Simulation summary

VW₂Ge₂Si₄ (Fmmm)
functional: DFT-PBE
elastic Debye temperature: 558.9 K

GaBP₂ (P3m1)
functional: RPBE
remark: doubtful: it includes the strain energy of another functional's geometry
formation energy: -0.10 eV/atom

TiCoNiSi₆ (P3m1)
functional: DFT (LDA)
formation energy: -0.43 eV/atom

ZnInAlO₄ (R3m)
functional: SevenNet-l3i5 (machine-learned potential)
volume: 11.6 Å³/atom

Pb₄SnSe₅ (R3̄m), antimony atom occupying a selenium lattice site (site 2 of 3), 1 out of 20
functional: DFT-PBEsol
lattice constant a: 4.288 Å
lattice constant c: 52.77 Å
mean distance from the doped site to its 6 nearest neighbours: 3.068 Å
change in volume per atom: 0.165 %

Ta₂NbN₃ (P6̄2c)
functional: PET-MAD-S 1.6 (machine-learned potential)
formation energy: -1.30 eV/atom

tetragonal LaOBiS₂, two-dimensional (2D) nanosheet, 2L
functional: DFT-r2SCAN
computed smallest direct gap: 0.837 eV
measured: LaOBiS2 (P4/nmm): optical gap = 1.0 eV (from a Tauc plot that assumes a direct transition, at an unstated temperature, by diffuse reflectance, on a powder)

GeSi₉C₂ (Pm), neutral interstitial copper atom, 24-atom host supercell, chemical potentials taken from the elemental phases
functional: MACE-MPA-0 (machine-learned potential)
formation energy: 1.19 eV

LaNiGa2 (Cmmm), (100) surface, 8.5 Å film
functional: DFT-r2SCAN
remark: doubtful: it includes the strain energy of another functional's geometry
surface energy: 1.30 J/m2

Ag (Fm-3m), (110) surface, 10.0 Å film
functional: SCC-DFTB (tight binding)
density of states at the Fermi level: 0.291 states/eV per atom

Mo3IrO8 (R-3), neutral Mo vacancy, 24-atom cell, from the pure elements
functional: DFT-PBE
formation energy: 2.41 eV

PtPdGeSi (Pmn2₁)
functional: MACE-MPA-0 (machine-learned potential)
lowest optical phonon at the zone centre (negative if imaginary): 52.81 cm⁻¹

BiSbS₂I₂ (Pmc2₁), two-dimensional (2D) nanosheet, thickness 1 layer
functional: DFT-HSE06
electron affinity: 4.35 eV

Co₂Ni₃Al₅ (Cmmm), neutral nickel on the aluminum site (next to 6 Co and 2 Ni), 40-atom simulation cell
functional: DFT-PBEsol
density of states within about 0.4 eV of the Fermi level: 0.561 states/eV per atom

4H-germanium(0001) surface, 20.0 Å thick hydrogen-passivated film
functional: rSCAN
computed band gap: 0.42 eV

InGa₂SbAs₂(112̄0) surface (P3m1), 6.4 Å thin film
functional: DFT (LDA)
ionization energy: 4.99 eV

Cd3MgZn2O6 (P31m), (10-10) surface, 10.1 Å film
functional: HSE06@PBE
computed band gap: 2.29 eV

In3GaSbP3 (R3m), neutral Sb-on-Ga antisite, 32-atom cell
functional: DFT-r2SCAN
mean outward shift of the defect site's first shell of neighbours: 0.224 Å
largest shift of a host atom: 0.357 Å

Hf₄CN₃ (Pm3̄m), germanium atom occupying a carbon lattice site, 1 out of 4
functional: DFT-r2SCAN
lattice constant a: 4.598 Å
mean distance from the doped site to its 6 nearest neighbours: 2.442 Å
change in volume per atom: 3.756 %

TiGe₂O₆ (C2)
functional: MACE-MPA-0 (machine-learned potential)
shear modulus (Hill average): 19.80 GPa
Young's modulus (Hill average): 46.78 GPa
highest zone-centre vibration of the computed cell: 862.0 cm⁻¹
energy of mixing from GeO2 and TiO2 in the P3121 structure: -8.201 meV/atom

NaSbN₂ (I4̄2d)
functional: DFT-PBEsol
remark: doubtful
mean electronic relative permittivity: 5.643
long-wavelength refractive index (mean over directions): 2.376

K₄ZnP₂ (R3̄m), europium atom occupying a potassium lattice site (10-fold site), 1 out of 16
functional: DFT-PBEsol
remark: doubtful
net spin moment of the cell: 7.007 μB
largest spin moment on one atom: 6.796 μB

B2 NiMn
functional: MEAM (force field)
volume: 11.7 Å³/atom
measured: volume = 13.23 Å³/atom (diffraction)

Mg₃Zn₂O₅ (C2/m)
functional: SevenNet-l3i5 (machine-learned potential)
volume: 9.9 Å³/atom

WTiO₄(100) surface (I4̄m2), 5.8 Å thin film
functional: DFT (LDA)
mean distance to the nearest neighbour: 1.864 Å
distance between the film's outermost nuclei: 5.715 Å
shortest distance between two atoms: 1.767 Å

EuGe2-type barium disilicide(112̄0) surface, 10.2 Å thin film
functional: RPBE
density of states within about 0.2 eV of the Fermi level: 0.305 states/eV per atom

Co₃NiCu (Imm2)
functional: DFT-PBE
formation energy: 0.06 eV/atom

Ti, (10-10) film, about 10 Å thick
functional: DFT-PBEsol
work function: 3.93 eV

GeSSe, two-dimensional (2D) nanosheet
functional: DFT-PBEsol
remark: doubtful
ionization energy: 5.70 eV

alpha-tantalum hemicarbide, neutral carbon vacancy, 27-atom supercell, C-rich conditions
functional: optB88-vdW
remark: doubtful: it includes the strain energy of another functional's geometry
formation energy: 2.98 eV

rhodium silicide (P2₁/c)
functional: DFT-PBEsol
volume: 13.2 Å³/atom
measured: volume = 13.04 Å³/atom (diffraction)

Ir2P (Fm-3m), (111) surface, 16.1 Å film
functional: DFT (LDA)
remark: doubtful: it includes the strain energy of another functional's geometry
surface energy: 2.65 J/m2